1. EuAuSb [P63/mmc]: PBE magnetic moment 2.33 μB per atom; vs lab value: saturation moment per atom = 2.28 μB (single crystal, in a saturating field, along c, Isothermal magnetization at 2 K)
2. Mn7SiO12 [I41/acd]: r2SCAN+D4 magnetic moment 1.45 μB per atom
3. β-FeSe [P4/nmm, tetragonal]: r2SCAN (remark: in its own antiferromagnetic order) magnetic moment 0.00 μB per atom
4. Co2VGa [Fm-3m]: HSE06 magnetic moment 0.27 μB per atom; vs lab value: saturation moment per atom = 0.4825 μB (L2_1 cubic full Heusler, 0 K, vibrating sample magnetometry)
5. β-tungsten oxide (W10O29): HSEsol magnetic moment 0.00 μB per atom
6. alpha-Co2Si: revPBE magnetic moment 0.26 μB per atom
7. Gd2CuO4 [I4/mmm]: PBE0 (remark: in its own antiferromagnetic order) magnetic moment 0.00 μB per atom
8. 1T-TiTe2: r2SCAN+D3 magnetic moment 0.00 μB per atom
9. Mn4Nb2O9 [P-3c1]: r2SCAN+D4 (remark: in its own antiferromagnetic order) magnetic moment 0.00 μB per atom
10. MnV2O4 [Fd-3m]: LAK magnetic moment 0.43 μB per atom; vs lab value: saturation moment per atom = 0.293 μB (spinel)
11. trigonal Cr2N [P-31m, trigonal]: revTPSS (remark: in its own antiferromagnetic order) magnetic moment 0.00 μB per atom
12. NiCr2O4 [Fd-3m]: revPBE+D3 (remark: D3 may have made this false) magnetic moment 0.57 μB per atom; vs lab value: saturation moment per atom = 0.043 μB (spinel)
13. monoclinic NbSe3 [P21/m, monoclinic]: rVV10 magnetic moment 0.00 μB per atom
14. perovskite CoKF3 [Pm-3m, cubic]: BLYP (remark: in its own antiferromagnetic order) magnetic moment 0.00 μB per atom
15. CaCu5-type Ni5La: r2SCAN magnetic moment 0.30 μB per atom
16. hexagonal Mo3Mn2O8 [P63mc, hexagonal]: rev-vdW-DF2 magnetic moment 0.00 μB per atom